Na2AgUSe4 (space group P2/m) was studied in r2SCAN+rVV10, where its volume per atom equals 24.1 Å³ per atom.
Within r2SCAN, La5Pd (space group Cmmm) is found to have a volume per atom of 33.4 Å³ per atom.
Within r2SCAN+rVV10, NaTlF2 (space group P4/nmm) is found to have a volume per atom of 16.6 Å³ per atom.
C5H7NO5S (space group P21/c) was studied in r2SCAN+rVV10, where its volume per atom equals 9.2 Å³ per atom. Experimentally, C5H7NO5S (P21/c) has a volume of 10.00 Å³/atom (293 K, diffraction).
Within r2SCAN, Ta2CrAl3 (space group R-3m) is found to have a volume per atom of 15.4 Å³ per atom.
Within r2SCAN, YRhIrIn (space group F-43m) is found to have a volume per atom of 18.1 Å³ per atom.
Co2Sn3 (space group R-3c) was studied in r2SCAN, where its volume per atom equals 19.4 Å³ per atom.
Within r2SCAN, La4IrAu2 (space group C2/m) is found to have a volume per atom of 30.6 Å³ per atom.
Sc5Sn (space group Cmmm) was studied in r2SCAN, where its volume per atom equals 23.7 Å³ per atom.
GeVS2 (space group P63/mmc) was studied in r2SCAN, where its volume per atom equals 17.5 Å³ per atom.
Cu2Cl3 (space group Cc) was studied in r2SCAN, where its volume per atom equals 22.1 Å³ per atom.
Li3Y2ScTe6 (space group C2/m) was studied in r2SCAN+rVV10, where its volume per atom equals 27.6 Å³ per atom.
Within r2SCAN, Sc2CoGa8 (space group P4/mmm) is found to have a volume per atom of 16.1 Å³ per atom.
Within r2SCAN, Sc4FeAl (space group C2/c) is found to have a volume per atom of 21.2 Å³ per atom.
La2Cu4ZnGe3 (space group P-4m2) was studied in r2SCAN, where its volume per atom equals 18.0 Å³ per atom.
C10H15AuClOP (space group P-1) was studied in r2SCAN+rVV10, where its volume per atom equals 9.9 Å³ per atom.
Cs2KAcCl6 (space group P21/c) was studied in r2SCAN+rVV10, where its volume per atom equals 37.0 Å³ per atom.
Within r2SCAN+U, KFeInF6 (space group C2/c) is found to have a volume per atom of 16.8 Å³ per atom.
Within r2SCAN, K4Cd2PbSn (space group Amm2) is found to have a volume per atom of 38.3 Å³ per atom.
Hf5MoFe4 (space group P4/mmm) was studied in r2SCAN, where its volume per atom equals 16.1 Å³ per atom.
Within r2SCAN, MgZr6In (space group Pm-3) is found to have a volume per atom of 22.6 Å³ per atom.
Within r2SCAN, LaAuO2 (space group Immm) is found to have a volume per atom of 18.7 Å³ per atom.
Within r2SCAN, Rb2NaEuF6 (space group I4/m) is found to have a volume per atom of 17.7 Å³ per atom.
Ru5Rh (space group Amm2) was studied in r2SCAN, where its volume per atom equals 13.5 Å³ per atom.